Formula; Space group; System; Theory; Remark; Result; measured
monoclinic ordered Hf₀.₅Zr₀.₅TiN; No. 4; biaxially strained by -2.4% in the (010) plane; LDA; -; density of states within about 0.4 eV of the Fermi level 0.535 states/eV per atom; -
cubic Ni; No. 229; -; PBEsol; -; "density of states within about 0.2 eV of the Fermi level 1.693 states/eV per atom; mean Fermi velocity 2.670 10⁵ m/s; spin polarisation near the Fermi level -57.12 %; largest spin moment on one atom 0.548 μB; energy relative to the fcc structure 106.4 meV/atom"; Ni (Fm-3m): ordered moment = 0.62 μB (for Ni, neutron scattering)
orthorhombic Te₂W; No. 62; -; PET-MAD-S 1.6 (machine-learned potential); doubtful: it includes the strain energy of another functional's geometry; formation energy -0.1 eV/atom; Te2W (Pmn21): formation enthalpy = -38 kJ/mol (single crystal, 298.15 K, fluorine combustion calorimetry)
CuPt-ordered Ga₀.₅Al₀.₅As; -; -; GW (G0W0@PBEsol); -; calculated band gap 1.7 eV; -
Tl4Ga4SSe7; Pm; +3% biaxial strain in the (001) plane; PET-OMat-S+D3(BJ) (machine-learned potential); -; "energy relative to the unstrained cell 11.14 meV/atom; mean in-plane stress, positive in tension 2.077 GPa"; -
trigonal ordered GaTe₀.₂₅Se₀.₇₅; No. 156; uniaxial ε_[112̄0] = +2.25%, ε_⊥ = 0; rVV10; without LO-TO splitting; highest zone-center phonon 275 cm-1; -
zinc-blende BeO; -; -; LDA; -; formation energy -3.0 eV/atom; BeO (α, P63mc): formation enthalpy = -145.4 kcal/mol, or -3.153 eV/atom (298 K)
trigonal Bi₂GeSb₂Te₇; No. 164; -; rev-vdW-DF2; doubtful: the gap is so narrow that the bands may be inverted; hole mass (harmonic mean over directions) 0.051 m_e; -
tetragonal C₃GeSn₄; No. 115; -; rSCAN; -; density of states within about 0.2 eV of the Fermi level 0.086 states/eV per atom; -
w-AlN; -; biaxially strained by -1.5% in the (0001) plane; r²SCAN+rVV10; -; volume 10 Å³/atom; unstrained AlN (P63mc): volume = 10.43 Å³/atom (diffraction)
SrRuO3; I4/mcm; -0.8% biaxial strain in the (001) plane; PBEsol; -; "lattice constant a 5.439 Å; lattice constant c 7.965 Å; density 6.673 g/cm³; mean distance to the nearest neighbour 2.078 Å; shortest distance from Sr to its first shell of neighbours 2.516 Å; longest distance from Sr to its first shell of neighbours 3.048 Å"; unstrained SrRuO3 (orthorhombic perovskite, Pnma): density = 6518 kg/m³, or 6.518 g/cm³
orthorhombic Ag₅I₂PS₄; No. 38; -; revPBE+D3(BJ); -; volume 23 Å³/atom; -
orthorhombic AsOsP; No. 31; P = 4 GPa; PBE; -; "longest distance from Os to its first shell of neighbours 2.516 Å; change in volume -2.048 %"; -
orthorhombic ordered Ge₀.₃₇₅Si₀.₆₂₅; No. 25; biaxially strained by +3% in the (001) plane; r2SCAN; doubtful; energy relative to the unstrained cell 18.94 meV/atom; -
monoclinic In₂S₃; No. 9; -; HSE06; -; calculated band gap 2.7 eV; In2S3 (β, I41/amd): band gap = 2.1 eV (indirect)
rhombohedral AgNbO₃; No. 148; -; HSE06@PBE; -; calculated band gap 4.1 eV; AgNbO3 (perovskite): band gap = 2.7 eV (approximate value)